| compound | symmetry | system | method | remark | result | measured |
|---|---|---|---|---|---|---|
| 2H-GaS | - | point defect Sb$_\text{S}$, substitution level 1/16 | DFT-LDA | doubtful | net spin moment of the cell 0.345 μB; largest spin moment on one atom 0.078 μB | - |
| TiNbRu2 | P4/mmm | (110) surface, 6.5 Å film | r2SCAN meta-GGA | - | work function 4.55 eV | - |
| scheelite-type LuVO4 | I41/a | Pb substituting for V, 1 in 4 | r2SCAN50 | - | calculated widest gap near the Fermi level 4.298 eV; calculated gap between filled and empty levels 1.645 eV; net spin moment of the cell 1 μB; largest spin moment on one atom 0.446 μB | undoped LuVO4 (I41/amd): band gap = 3.79 eV (normal-incidence reflectance maximum) |
| Sr$_{2}$Au$_{3}$ZnGa$_{4}$ | P$\bar{4}$m2 | - | r2SCAN meta-GGA | - | density of states within about 0.4 eV of the Fermi level 0.426 states/eV per atom | - |
| HoAu$_{2}$ | I4/mmm | - | TM | - | largest spin moment on one atom 3.676 μB | ordered moment = 6.4 μB (for Ho, neutron powder diffraction) |
| Zn$_{2}$SnSiN$_{4}$ | Pmn2$_{1}$ | (110) slab, 8.4 Å thick film | r2SCAN+D3(BJ)-ATM | - | electron affinity 3.99 eV | - |
| ScGeTaO$_{6}$ | P4$_{2}$nm | - | HSE06 hybrid DFT | - | volume 10.9 Å³ per atom | - |
| PdNi$_{2}$Zn$_{3}$ | P4/mmm | - | DFT (PBEsol) | - | bulk modulus 171 GPa | - |
| Zr$_{5}$Te$_{6}$ | P$\bar{3}$m1 | point defect K$_\text{Zr}$ (site 1 of 4), substitution level 1/15 | r2SCAN meta-GGA | - | density of states within about 0.4 eV of the Fermi level 0.662 states/eV per atom | - |
| CaPbOPo | P4/nmm | - | HSE03 | - | calculated band gap 1.47 eV | - |
| Zr$_{2}$Ti$_{3}$VC$_{6}$ | P4/mmm | point defect Ta$_\text{Ti}$ (site 2 of 2), substitution level 1/12 | mBEEF | - | density of states within about 0.4 eV of the Fermi level 0.268 states/eV per atom | - |
| CsNaPtAs$_{2}$ | Cmcm | - | r2SCAN meta-GGA | - | energy of formation -0.61 eV per atom | - |
| ZrTi$_{3}$N$_{4}$ | I4/mmm | (100) slab, 10.8 Å thick film | HSE06 hybrid DFT | - | work function 2.40 eV | - |
| Mg2C3 | C2/m | (010) surface, 9.3 Å film | HSE06 hybrid DFT | - | calculated band gap 2.48 eV | - |
| Cr$_{2}$Co | I4/mmm | (101) slab, 9.4 Å thick film | DFT (PBEsol) | - | surface energy 3.57 J/m² | - |
| TaNbAgS$_{4}$ | - | point defect Ag$_\text{Nb}$ (q = 0) in a sheet, 28 atoms per supercell | DFT (PBEsol) | doubtful | work function 5.46 eV | - |